In<sub>2</sub>AlPAs<sub>2</sub> (P1, no. 1), substitutional silicon impurity at the aluminum site (next to 4 As), 1 out of 4 / HSE06 / calculated gap between the highest occupied and lowest unoccupied levels: 0.000 eV
Au<sub>2</sub>CuIn (100) (I4/mmm, no. 139), film thickness 8.3 Å / PET-OMAD-S (machine-learned potential) / specific surface energy: 1.0 J/m2
AgInSn<sub>3</sub> (110) (C2/m, no. 12), film thickness 12.7 Å / PET-MAD-S 1.6 (machine-learned potential) / specific surface energy: 0.5 J/m2
Ni2SeS3, neutral Ni vacancy (next to 6 S) in a sheet, 36-atom cell, from the pure elements / MACE-MPA-0 (machine-learned potential) / E<sub>f</sub>: 2.5 eV
Al<sub>5</sub>InSb<sub>6</sub> (P31m, no. 157) / r²SCAN / polycrystalline transverse sound velocity: 2.598 km/s / Θ<sub>D</sub> (elastic): 275.6 K
CaB<sub>2</sub>GeO<sub>6</sub> (R-3, no. 148), substitutional chromium impurity at the germanium site, 1 out of 4 / optB86b-vdW / total spin moment per cell: 2 Bohr magnetons / largest on-site spin moment: 1.923 Bohr magnetons
Ti<sub>2</sub>VO<sub>6</sub> (100) (Pnnm, no. 58), film thickness 7.0 Å / PBEsol / magnetization M: 0.1 μB/atom
Cs<sub>2</sub>GeI<sub>4</sub> (I4/mmm, no. 139), neutral germanium-on-iodine antisite (next to 2 Ge), 35 atoms/cell / r²SCAN / total spin moment per cell: 1 Bohr magnetons / largest on-site spin moment: 0.374 Bohr magnetons
AgCuS (Cmcm, no. 63) / HSE06 / calculated maximum bandgap in the neighbourhood of the Fermi energy: 1.040 eV / calculated gap between the highest occupied and lowest unoccupied levels: 1.040 eV; vs experiment: AgCuS (room-temperature orthorhombic (beta), Cmc21): band gap 0.9 eV (optical diffuse reflectance)
Ti<sub>5</sub>Cr (100) (Cmmm, no. 65), film thickness 4.5 Å / r²SCAN / near-Fermi-level density of states (DOS, window half-width ≈ 0.2 eV): 1.635 states/eV per atom
Li<sub>2</sub>B<sub>2</sub>S<sub>5</sub> (Cmcm, no. 63), substitutional germanium impurity at the boron site, 1 out of 8 / r²SCAN / substitution energy E<sub>sub</sub>: 1.8 eV
Sr2MgZn4Si3 (P-4m2), neutral Sr vacancy, 30-atom cell, from the pure elements / PBEsol / E<sub>f</sub>: 3.1 eV
Hf<sub>3</sub>ZrTi<sub>4</sub>As<sub>4</sub> (Amm2, no. 38) / r²SCAN / theoretical density: 8.916 g/cm^3 / average distance from each atom to its closest neighbor: 2.697 Å / lattice parameter along the a axis: 5.311 Å / b lattice parameter: 5.311 Å / unit-cell edge length c: 14.76 Å / mean bond length at the Zr site for 5-fold coordination: 2.766 Å
CuNi<sub>2</sub>Ag<sub>3</sub>Al<sub>2</sub> (Pmm2, no. 25) / N12 / near-Fermi-level density of states (DOS, window half-width ≈ 0.4 eV): 0.418 states/eV per atom
Rb2ThPbS4 (P2/m), Br substituting for S (next to 1 Pb, 3 Rb and 2 Th), 12.5% Br / PBEsol / calculated maximum bandgap in the neighbourhood of the Fermi energy: 1.626 eV / calculated gap between the highest occupied and lowest unoccupied levels: 0.000 eV
BaIr4Si4 (I4/m), Al substituting for Si, 1 in 12 / HSE06 / near-Fermi-level density of states (DOS, window half-width ≈ 0.4 eV): 0.224 states/eV per atom
LiO<sub>2</sub>Cl (P4<sub>2</sub>/ncm, no. 138), ultrathin sheet, thickness 1 layer / LDA / ionisation energy: 5.3 eV
Ba<sub>3</sub>Ca<sub>3</sub>Mg<sub>2</sub> (C2/m, no. 12) / PBEsol / near-Fermi-level density of states (DOS, window half-width ≈ 0.4 eV): 1.238 states/eV per atom
YbAuSb (10-10) (P6<sub>3</sub>mc, no. 186), film thickness 4.0 Å / r²SCAN / specific surface energy: 0.8 J/m2
Pd<sub>4</sub>Zn<sub>2</sub>GaSn (P4/mmm, no. 123), substitutional aluminum impurity at the zinc site (14-fold site), 1 out of 8 / r²SCAN / lattice parameter along the a axis: 4.322 Å / unit-cell edge length c: 6.455 Å / average bond length at the dopant site (14 nearest neighbors): 2.889 Å / per-atom volume change ΔV/V<sub>0</sub>: 0.168 %
ScNb<sub>2</sub>O<sub>6</sub> (010) (P2<sub>1</sub>/c, no. 14), film thickness 9.5 Å / HSE06 / EA: 3.8 eV
MgRh<sub>2</sub>Ni (I-4m2, no. 119) / r2SCAN+rVV10 / E<sub>form</sub>: -0.1 eV/atom
Fr2LuAgBr6 (I4/mmm), S substituting for Br, 1 in 18 / HSE06 (remark: doubtful: it includes the strain energy of another functional's geometry) / substitution energy E<sub>sub</sub>: 2.8 eV
W2SeTe3 (Pmc21), sheet, 3 layers / HSE06 (remark: doubtful) / EA: 3.4 eV
Cd7Se3Te4 (P1), Sb substituting for Te (site 2 of 4), 1 in 8 / r²SCAN / substitution energy E<sub>sub</sub>: 1.7 eV
Zr2Ir2FeNiAl2 (P-4m2) / GAM / magnetization M: 0.2 μB/atom
La<sub>3</sub>Co<sub>2</sub>In<sub>4</sub> (P3, no. 143) / r²SCAN / lattice parameter along the a axis: 7.962 Å / unit-cell edge length c: 3.922 Å
LiCuHPS<sub>4</sub> (P1, no. 1) / r²SCAN / bulk elastic modulus: 32 GPa
V4FeGe3 (I4/mcm), (100) surface, 9.4 Å film / r²SCAN (remark: doubtful) / average distance from each atom to its closest neighbor: 2.485 Å / extent of the slab's atomic coordinates along the surface normal: 8.877 Å / closest atom–atom distance: 2.387 Å
MgZrAl (10-10) (P-62m, no. 189), film thickness 20.4 Å / r²SCAN / specific surface energy: 1.6 J/m2
TiNbWAl (P4mm) / r²SCAN / E<sub>form</sub>: -0.3 eV/atom
Sr<sub>2</sub>Bi<sub>2</sub>O<sub>2</sub>Se<sub>3</sub> (010) (C2/m, no. 12), film thickness 4.1 Å / HSE06 / ionisation energy: 5.6 eV